DFT results

La2Be2O5 (C2/c), (100) face | r2SCAN | surface energy per unit area: 1.14 J/m^2
Sc2Zr5O13 (R3) | HSE06 | calculated band gap Eg: 5.45 eV
spinel ZnSc2O4, (111) face | r2SCAN | surface energy per unit area: 1.56 J/m^2
CaCu2O4 (I41/a) | Boltzmann equation in r2SCAN+rVV10 | fractional contribution of intermode tunnelling to κph at T = 300 K from the phonon Boltzmann equation in r2SCAN: 1.69 % | κL,max/κL,min at 300 K (r2SCAN, BTE): 1.30 | minimum over directions of the lattice thermal conductivity κl at 300 K from r2SCAN Boltzmann transport: 17.04 W/mK | mean phonon Γ/ω at 300 K (r2SCAN BTE): 0.89 % | average κL at 300 K (BTE, r2SCAN): 18.72 W/mK
Ag2MgGeTe4 (I-4), temperature: 600, bands: hse06, carriers: electrons, doping: 19 | r2SCAN's bands fitted to HSE06's (with spin-orbit coupling) | HSE06 band gap of the underlying bands, including spin–orbit coupling: 0.93 eV
Ti2Ge (P-62m) | r2SCAN+rVV10 | volume per atom: 16.1 Å³ per atom
Y3AlO6 (Cmc21) | r2SCAN with the gap of HSE06, with independent particles | max. principal RI (λ = 450 nm): 1.92
ZnIn2SnSb4 (I-42m), (211) face | r2SCAN | surface energy per unit area: 0.51 J/m^2
GdO(NO3) (P-421m) | HSE06 | calculated band gap Eg: 5.22 eV
dolomite (CaMg(CO3)2) | HSE06 | volume per atom: 10.7 Å³ per atom; vs measured: volume 10.72 Å³/atom (diffraction)
V3Co (Pm-3n), (321) face, treated as non-magnetic | r2SCAN | E_vac − EF: 3.98 eV
PdTeCl2 (P-1), (001) face | r2SCAN+rVV10 | valence band maximum below the vacuum level: 6.96 eV
CaVO2 (R-3m) | Meep, on r2SCAN with the gap of HSE06 | 248 nm extinction ratio as a wire-grid polarizer: 13.8 dB | optical transmission through the wire-grid polarizer (WGP) at 248 nm: 47 %
Bi4O7 (P-1) | r2SCAN | density: 9.15 g cm⁻³ | ΔE vs. competing phases: -13 meV/atom | E_coh per atom: 3.83 eV/atom
Y2Zr2N3 (C2/m), (31-1) face | r2SCAN | E_vac − EF: 2.94 eV
TiGe2O6 (P42/mnm) | r2SCAN | K0: 245 GPa
CsNaF2 (P4/nmm) | r2SCAN+rVV10 | magnetic moment per atom: 0.00 μ_B/atom
ScTiO (P4/nmm) | Meep, on r2SCAN | 248 nm extinction ratio as a wire-grid polarizer: 19.9 dB | optical transmission through the wire-grid polarizer (WGP) at 248 nm: 43 %
Mg2HgZnS4 (I-42m) | r2SCAN+rVV10 | largest principal value of the r2SCAN BTE lattice thermal conductivity tensor at 300 K: 4.06 W/mK
ZrTi2O (Cmmm) | Meep, on r2SCAN | dense-line contrast of the mask: 93.1 % | best focus (BF) difference between two pitches on the photomask: 14.1 nm
AgV2O6 (P-1), temperature: 300 | HSE06 | fractional four-phonon scattering rate Γ4/Γ_tot of heat-carrying phonons at 300 K from the HSE06 Boltzmann transport equation (BTE): 23.5 % | κ-weighted median phonon MFP (HSE06, BTE, 300 K): 5.8 nm
CdAlSbTe (Cc) | HSEsol | calculated band gap Eg: 1.76 eV
AgCdGaTe3 (Cm) | TASK | calculated band gap Eg: 0.79 eV
MgCdSi2P4 (I-4) | HSE06 | calculated band gap Eg: 2.09 eV
Ni15O16 (R-3m) | r2SCAN | volume per atom: 9.2 Å³ per atom
Zr3O (Cmmm), (130) face | r2SCAN | E_vac − EF: 4.22 eV
Mg2GeSiN4 (Pc) | r2SCAN with the gap of HSE06, with independent particles | film k at 193 nm: 0.29 | index of refraction of the film at 193 nm: 2.75
Ca3Rh4Sn4 (I-43m) | r2SCAN | volume per atom: 23.1 Å³ per atom
VS (P63/mmc), temperature: 300, mass of: S, mass: 139.0 | Boltzmann equation in r2SCAN, with S's mass set to 139 (remark: without scattering by spins) | phonon thermal conductivity along the b axis at T = 300 K from r²SCAN Boltzmann transport calculations with the mass of one atomic species modified: 15.59 W/mK | c-axis lattice thermal conductivity at 300 K from the Boltzmann transport equation in r2SCAN with the atomic mass of one element altered: 23.82 W/mK
Zn2InSbO6 (R3) | HSE06 | E_f: -1.52 eV/atom
ZnBeGe2N4 (I-4) | Boltzmann equation in r2SCAN | fractional contribution of intermode tunnelling to κph at T = 300 K from the phonon Boltzmann equation in r2SCAN: 0.20 % | κL,max/κL,min at 300 K (r2SCAN, BTE): 1.22 | minimum over directions of the lattice thermal conductivity κl at 300 K from r2SCAN Boltzmann transport: 47.41 W/mK | mean relative phonon linewidth at 300 K (r2SCAN): 0.3 % | directionally averaged lattice contribution to the thermal conductivity at 300 K (DFT, r2SCAN): 50.85 W/mK
Ca3Au (Pnma) | r2SCAN+rVV10 | volume per atom: 32.4 Å³ per atom; vs measured: volume 33.03 Å³/atom (diffraction)